First-principles data

When delafossite CoPdO$_2$ is calculated with r2SCAN+rVV10, the cell volume per atom is 10.1 Å^3/atom.
When Nb$_4$PN$_2$Cl$_2$ [R3m, No. 160] is calculated with PBE, the cell volume per atom is 16.5 Å^3/atom.
We ran r2SCAN+rVV10 on InNbO$_4$ [P2/c, No. 13] and found that its cell volume per atom is 12.0 Å^3/atom. Measurements on it find a volume of 11.96 Å³/atom (diffraction).
We ran r2SCAN on β-MgAgSb [P4/nmm] and found that its cell volume per atom is 22.2 Å^3/atom. As measured, MgAgSb (I-4c2) has a volume of 22.27 Å³/atom (diffraction).
When TeI$_3$Br [Immm, No. 71] is calculated with optB86b-vdW, the cell volume per atom is 38.2 Å^3/atom.
When RbTlCl [Cmcm, No. 63] is calculated with r2SCAN+rVV10, the cell volume per atom is 33.9 Å^3/atom.
When Sc2AlN [P63/mmc] is calculated with r2SCAN+rVV10, the cell volume per atom is 16.0 Å^3/atom.
When NbO$_2$F [Pma2, No. 28] is calculated with r2SCAN+rVV10, the cell volume per atom is 14.9 Å^3/atom.
We ran r2SCAN+rVV10 on Ba$_5$As$_4$ [Cmce, No. 64] and found that its cell volume per atom is 34.5 Å^3/atom.
We ran r2SCAN on YCdSi [I4/mmm, No. 139] and found that its cell volume per atom is 21.8 Å^3/atom.
When MgIr5Zn2B2 [P4/mbm] is calculated with r2SCAN, the cell volume per atom is 12.9 Å^3/atom.
When HgIn3 [R-3m] is calculated with r2SCAN, the cell volume per atom is 26.5 Å^3/atom.
We ran r2SCAN on CaHg2Ge2 [I4/mmm] and found that its cell volume per atom is 23.7 Å^3/atom.
When LiMgP [P4/nmm] is calculated with r2SCAN, the cell volume per atom is 18.9 Å^3/atom.
When ScMgRh$_2$ [Fm-3m, No. 225] is calculated with r2SCAN, the cell volume per atom is 15.6 Å^3/atom.
We ran r2SCAN on Na$_3$Al(PO$_4$)$_2$ [C2/c, No. 15] and found that its cell volume per atom is 10.7 Å^3/atom.